First-principles data

We ran r2SCAN on Ba₄O₃ in R3̄m, No. 166 and found that its total magnetic moment per atom is 0.00 μ_B/atom.
We ran Meep, on r2SCAN+rVV10 on La10Si8O3 in P6/mmm and found that its wire-grid PER at 193 nm is 17.4 dB and its wire-grid transmission for the passed polarisation at 193 nm is 28 %.
We ran r2SCAN on a (011)-oriented AuMg₁₁Ba surface in C2/m, No. 12 and found that its γ_surf is 0.76 J/m2.
We ran HSE06+D3 on SiTe2 in I-42d and found that its calculated direct gap Eg^dir is 1.70 eV, its density is 5.12 g/cm³ and its ΔE vs. competing phases is 12 meV/atom. When SiTe2 (phase not stated) is measured, the density is 4.39 g/cm³.
We ran r2SCAN on Cs2Cu2TiSe4 in P42/mcm and found that its volume per atom is 27.6 A^3/atom. When it is measured, the volume is 27.08 Å³/atom (153 K, diffraction).
We ran perturbation theory (r2SCAN) on SrIn2O4 in Pnma and found that its ε_inf specified in the AMSET settings is 4.2.
We ran MPB, on r2SCAN with the gap of HSE06 on MgCu₂GeSe₄ in I4̄, No. 82 and found that its min. pitch of two adjacent waveguides operating at 1550 nm is 1230 nm.
When Mg₃P₂ in Ia3̄, No. 206 is calculated with Boltzmann equation in r2SCAN+rVV10, the average frequency-normalised phonon broadening at room temperature from r2SCAN including dispersion interactions is 1.1 %.